When Cu substituting for Cd in CdSiN2 (R3m) (1 in 7) is calculated with r²SCAN+rVV10, the calculated highest occupied to lowest unoccupied eigenvalue gap is 0.000 eV.
We ran SCAN on the tetragonal GaAl2 (001) surface (I4/mmm, no. 139) (17.6 Å film) and found that its WF is 4.31 eV.
We ran MACE-MPA-0 (machine-learned potential) on the orthorhombic Pd4Au3Ag2In3 (010) surface (Imm2, no. 44) (18.9 Å film) and found that its surface formation energy is 0.96 J/m².
We ran r²SCAN0 on Bi2Sb2Se3Te3 (Pm) and found that its calculated band gap Eg is 1.48 eV.
We ran vdW-DF-cx on tetragonal Ba5Si3 (P4/ncc, no. 130) (remark: doubtful: it includes the strain energy of another functional's geometry) and found that its E_form is -0.51 eV atom⁻¹. Experimentally, it has a formation enthalpy of -339 kJ/mol (give or take 0.054, by Knudsen effusion).
When a neutral Ta-site vacancy (site 1 of 5) in trigonal TaC (P3m1, no. 156) (30-atom cell, C-rich) is calculated with DFT (PBE), the formation energy E_f is 3.77 eV.
We ran DFT (PBE) on RbMgCl3 (P63/mmc) and found that its highest phonon frequency at q = 0 for the cell used in the calculation is 368.6 cm⁻¹.
We ran DFT (PBE) on the (110) surface of Ta2VC3 (I4/mmm) (4.4 Å film) (remark: doubtful: the k-mesh, or the interpolation on it, may be too coarse) and found that its electronic density of states near the Fermi level (within about 0.2 eV) is 0.449 states/eV per atom.
We ran DFT-LDA on the (100) surface of YSc2InN4 (I-4m2) (4.6 Å film) (remark: doubtful: it includes the strain energy of another functional's geometry) and found that its surface formation energy is 1.23 J/m².
We ran DFT-LDA on the 4H-Ge (0001) surface (6.6 Å film, hydrogen-capped) and found that its CBM depth below vacuum is 4.09 eV.
We ran DFT (PBEsol) on substitutional Au on the Cd site in hexagonal CdS (1 in 18) (remark: doubtful) and found that its net spin magnetic moment per cell is 0.249 μB and its maximum local spin moment is 0.057 μB.
We ran DFT (PBE) on the monoclinic CdZn2O3 (100) surface (C2, no. 5) (15.3 Å film) and found that its surface formation energy is 0.78 J/m².
We ran MACE-MPA-0+D3(BJ) (machine-learned potential) on the orthorhombic In3PAsSb (100) surface (Imm2, no. 44) (10.9 Å film) and found that its surface formation energy is 0.64 J/m².
When trigonal TiCr2Mo3N6 (P-31m, no. 162) is calculated with DFT (PBEsol), the net spin moment is 0.15 μB per atom.
When a neutral Zn-site vacancy in trigonal Mg2CdZnTe4 (P3m1, no. 156) (32-atom cell) is calculated with WC, the net spin magnetic moment per cell is 0.000 μB and the maximum local spin moment is 0.000 μB.
When monoclinic AuCu4Al5 (Cm, no. 8) is calculated with BLYP, the calculated band gap Eg is 0.00 eV.
When GaAl4As5 (Imm2) is calculated with PET-OMat-S+D3(BJ) (machine-learned potential) (remark: without LO-TO splitting), the maximum zone-center phonon frequency (no LO-TO splitting) is 370 cm⁻¹.
We ran DFT (PBE) on substitutional Co on the Ni site in orthorhombic NiB (Cmcm, no. 63) (1 in 12) (remark: doubtful: it includes the strain energy of another functional's geometry) and found that its substitutional energy is -0.36 eV.
We ran PET-MAD-S 1.6+D3(BJ) (machine-learned potential) on trigonal CsRbTiF6 (P3m1, no. 156) and found that its E_form is -3.59 eV atom⁻¹.
When the hexagonal HfWN2 (11-20) surface (P-6m2, no. 187) (5.9 Å film) is calculated with DFT (PBE), the surface formation energy is 2.35 J/m².
We ran DFT (PBEsol) on a neutral Cu vacancy in NbRuCuAl (Pmmm) (32-atom cell, from the pure elements) and found that its formation energy E_f is 0.93 eV.
When substitutional Sc on the Sr site in rhombohedral SrCdF4 (R-3m, no. 166) (1 in 4) is calculated with DFT (PBEsol), the substitutional energy is 0.66 eV.
When substitutional Mn on the Ti site in tetragonal ZrTiNbN3 (I4mm, no. 107) (1 in 5) is calculated with DFT (PBEsol) (remark: doubtful), the electronic density of states near the Fermi level (within about 0.4 eV) is 0.449 states/eV per atom.
We ran r2SCAN meta-GGA on the (010) surface of Ti2HfCN2 (Immm) (8.8 Å film) and found that its WF is 2.85 eV.
When the (100) surface of orthorhombic LaScO3 (Pnma) (11.5 Å film) is calculated with B3LYP, the calculated band gap Eg is 5.14 eV. As measured, bulk LaScO3 (Pnma) has a band gap of 6.0 eV (onset of optical conductivity).
When CuNi3 (Pm-3m) is calculated with DFT (PBEsol), the maximum local spin moment is 0.514 μB.
When NiAs-type BaO is calculated with DFT (PBE), the calculated max. energy gap near EF is 2.518 eV and the calculated highest occupied to lowest unoccupied eigenvalue gap is 2.518 eV. Experiment gives BaO (phase not stated) a band gap of 3.98 eV (2 K, direct, at X).
We ran r²SCAN+D4 on Ba4F4ICl3 (I4mm) (remark: doubtful: it includes the strain energy of another functional's geometry) and found that its ΔH_mix relative to BaFI (P4/nmm) and BaFCl (P4/nmm) is 29.35 meV atom⁻¹.
We ran r2SCAN meta-GGA on a neutral Cl-site vacancy (4-fold site) in orthorhombic KSn2Cl5 (Fmmm, no. 69) (32-atom cell, from the pure elements) (remark: doubtful: it includes the strain energy of another functional's geometry) and found that its formation energy E_f is 3.76 eV.
We ran DFT-LDA on substitutional C on the N site (site 4 of 8) in monoclinic Ga3Al5N8 (Cm, no. 8) (12.5% C) and found that its unit-cell edge length a is 21.22 Å, its unit-cell parameter b is 3.094 Å, its c-axis lattice parameter is 5.449 Å, its ⟨dNN⟩ (dopant site, 4-fold coordination) is 1.972 Å and its ΔV_atom/V_atom is 2.025 %.
We ran DFT (PBE) on a (10-10)-oriented slab of FeSi (about 7 Å thick) and found that its unit-cell edge length a is 2.753 Å, its unit-cell parameter b is 7.035 Å, its mean nearest-neighbour (NN) spacing is 2.334 Å and its vertical height h between the lowest and highest atoms is 6.265 Å.
We ran WC on the orthorhombic TiNbCu4 (110) surface (Amm2, no. 38) (3.8 Å film) and found that its electronic density of states near the Fermi level (within about 0.2 eV) is 0.879 states/eV per atom.